When LaNiBi [F-43m] is calculated with HSE06, the electron effective mass is 0.43 electron masses.

We ran AM05 on M-yttrium tantalate and found that its calculated band gap is 4.03 eV. Experimentally, it has a band gap of 5.0 eV (transmittance).

We ran HSE06 on MgY<sub>3</sub>O [Pm-3m] and found that its calculated band gap is 0.00 eV.

When Sr<sub>2</sub>CaSnTe<sub>2</sub>Se<sub>2</sub> [P2/m] is calculated with r²SCAN, the mean electronic relative permittivity is 6.882 and the long-wavelength refractive index (mean over directions) is 2.623.

We ran PBEsol+SOC on CsTlO<sub>2</sub> [R-3m] and found that its calculated band gap is 1.02 eV.

We ran DD-RSH-CAM+SOC on ordered Mg<sub>0.25</sub>Cd<sub>0.25</sub>Zn<sub>0.5</sub>O [P-42m] and found that its calculated band gap is 3.78 eV.

When SrPtGe<sub>2</sub>Si [I4mm] is calculated with r2SCAN+rVV10, the volume is 19.7 Å³ per atom.

We ran rVV10 on Ti<sub>3</sub>SSe<sub>5</sub> [P3m1] and found that its bulk modulus is 39 GPa.

We ran WC on ScNiCoIn [F-43m] and found that its magnetic moment is 0.21 μB per atom.

We ran AM05 on NiAs-type BaO [P63/mmc] (-1% biaxial strain in the (10-10) plane) (remark: without LO-TO splitting) and found that its highest zone-center phonon is 433 cm⁻¹. When unstrained BaO (Fm-3m) is measured, the highest zone-centre phonon is 146 cm⁻¹ (infrared TO mode).

When ordered AlAs<sub>0.2</sub>Sb<sub>0.8</sub> [R3m] (+2% uniaxial strain along [1-100]) is calculated with PBEsol, the energy relative to the unstrained cell is 2.774 meV/atom and the uniaxial stress, positive in tension is 1.601 GPa.

We ran PET-MAD-S 1.6+D3(BJ) (machine-learned potential) on MgZrTeO<sub>6</sub> [P312] (+3% biaxial strain in the (11-20) plane, other dimensions held) and found that its energy relative to the unstrained cell is 16.79 meV/atom and its mean in-plane stress, positive in tension is 6.776 GPa.

We ran r²SCAN on Cs<sub>2</sub>AgF<sub>5</sub> [P4/mmm] and found that its lattice constant a is 6.166 Å, its density is 4.356 g/cm³, its mean distance to the nearest neighbour is 2.290 Å and its mean distance from Cs to its 10 nearest neighbours is 3.187 Å.

We ran r²SCAN on ordered CsMg<sub>0.5</sub>Cd<sub>0.5</sub>Br<sub>3</sub> [Fm-3m] and found that its electron effective mass is 0.25 electron masses.

When InAuSn [I4/mmm] is calculated with LAK (remark: doubtful: it includes the strain energy of another functional's geometry), the formation energy is 0.07 eV per atom.

We ran r²SCAN on CdAlAsSe [R3m] (on the lattice of ZnAlAsSe) and found that its calculated smallest direct gap is 2.276 eV.

We ran PBEsol0 on LaSbAs<sub>2</sub>O<sub>8</sub> [I-4] and found that its highest zone-centre vibration of the computed cell is 849.0 cm⁻¹.

When ordered Ba<sub>2</sub>Zn<sub>2</sub>Si<sub>0.5</sub>Ge<sub>0.5</sub>Pb [Imm2] is calculated with r²SCAN, the density of states within about 0.4 eV of the Fermi level is 0.329 states/eV per atom, the highest zone-centre vibration of the computed cell is 230.6 cm⁻¹ and the energy of mixing from Ba2Zn2SiPb and Ba2Zn2GePb in the P-6m2 structure is -0.211 meV/atom.

When La4O [Pm-3m] is calculated with r2SCAN+rVV10, the density of states within about 0.2 eV of the Fermi level is 1.135 states/eV per atom.

When YScIn<sub>2</sub>N<sub>4</sub> [C2/m] is calculated with rev-vdW-DF2, the volume is 13.1 Å³ per atom.

When Ce<sub>3</sub>GaN [Pm-3m] is calculated with PBEsol, the formation energy is -0.80 eV per atom.

When Ti<sub>2</sub>ZnAl [I4/mmm] is calculated with WC+SOC, the density of states within about 0.2 eV of the Fermi level is 0.957 states/eV per atom and the mean Fermi velocity is 3.178 10⁵ m/s.

We ran r²SCAN on ScAl5N6 [P-4m2] and found that its lowest optical phonon at the zone centre (negative if imaginary) is 127.8 cm⁻¹, its mean lattice thermal conductivity at 300 K is 110.7 W/(m K), its lattice thermal conductivity across the c axis at 300 K is 141.8 W/(m K), its lattice thermal conductivity along the c axis at 300 K is 48.69 W/(m K) and its mean lattice thermal conductivity at 300 K with a single isotope of each element is 110.8 W/(m K).

When ordered Al<sub>0.5</sub>In<sub>0.5</sub>P [Pmn2<sub>1</sub>] is calculated with PBEsol on HSE06 bands+SOC, the hole mobility at 300 K (mean over directions) is 196.1 cm²/(V s).